Simulation summary

Within HSE06+D3, β-TeO2 (Pbca) (-3% biaxial strain in the (001) plane) is found to have a volume of 15.2 A^3/atom. In experiments on unstrained TeO2 (Pbca), the volume is 15.36 Å³/atom (diffraction).
Fe6IrPtTi8 (No. 139) (-3% biaxial strain in the (110) plane) was studied in PET-MAD-S 1.6 (machine-learned potential), where its volume equals 13.0 A^3/atom.
NaGaSi (P4/nmm) was studied in DFT-r2SCAN, where its volume equals 20.6 A^3/atom.
As2Ta (No. 12) was studied in CHGNet 0.3.0 (machine-learned potential), where its volume equals 18.5 A^3/atom.
Within DFT-PBEsol, cubic perovskite BaO3V (remark: doubtful) is found to have a volume of 11.8 A^3/atom.
ordered CdS0.25Se0.75 (No. 25) was studied in r²SCAN+rVV10, where its volume equals 27.5 A^3/atom.
C2F6O6S2Zn (No. 148) was studied in r²SCAN+D3(BJ), where its volume equals 12.4 A^3/atom.
Within DFT-r2SCAN, Cu7Ni3 (No. 12) (+3% biaxial strain in the (010) plane) is found to have a volume of 11.3 A^3/atom.
Al2BIn3P6 (No. 156) (at 3 GPa) was studied in OFR2, where its volume equals 20.7 A^3/atom.
Within rev-vdW-DF2, NbW3SSe7 (P3m1) (at 1.5 GPa) is found to have a volume of 20.0 A^3/atom.
AlLu4Mg3 (No. 123) (-1.2% biaxial strain in the (001) plane) was studied in DFT-HSE06, where its volume equals 24.8 A^3/atom.
Ti3MoCo2Si3 (Amm2) (-1% biaxial strain in the (001) plane) was studied in DFT-PBEsol, where its volume equals 13.1 A^3/atom.
CoSiTa (No. 111) was studied in r²SCAN+rVV10, where its volume equals 14.9 A^3/atom.
Within DFT-HSE06, CuMn2Se4 (No. 12) is found to have a volume of 20.0 A^3/atom.
inverse Heusler CoFe2Si (No. 216) (+1% biaxial strain in the (001) plane) was studied in DFT-r2SCAN, where its volume equals 10.9 A^3/atom.
Within SevenNet-0+D3(BJ) (machine-learned potential), ordered PbHf0.6Ti0.4O3 (No. 160) (at 15 GPa) is found to have a volume of 12.5 A^3/atom.
Within DFT-PBEsol, VW (No. 166) is found to have a volume of 14.7 A^3/atom.
tetragonal NbO4Y (No. 88) (-1% biaxial strain in the (001) plane) was studied in DFT-r2SCAN, where its volume equals 12.2 A^3/atom. As measured, unstrained NbO4Y (C2/c) has a volume of 12.22 Å³/atom (diffraction).
CN4Si2 (No. 41) (+1% uniaxial strain along [010]) was studied in r²SCAN+rVV10, where its volume equals 13.1 A^3/atom.
AgCdInSe3 (No. 8) (Cm order with 57% unlike pairs) was studied in DFT-PBEsol, where its volume equals 27.7 A^3/atom.
Within DFT-PBEsol, BGa2In2Sb5 (No. 160) is found to have a volume of 28.8 A^3/atom.
Within DFT-PBEsol, simple cubic Bi is found to have a volume of 33.5 A^3/atom. When Bi (R-3m) is measured, the volume is 35.38 Å³/atom (diffraction).
Within DFT-PBEsol, MgSn4Te5 (No. 87) is found to have a volume of 30.2 A^3/atom.
Mg2PbS3 (No. 164) was studied in DFT-PBEsol, where its volume equals 20.1 A^3/atom.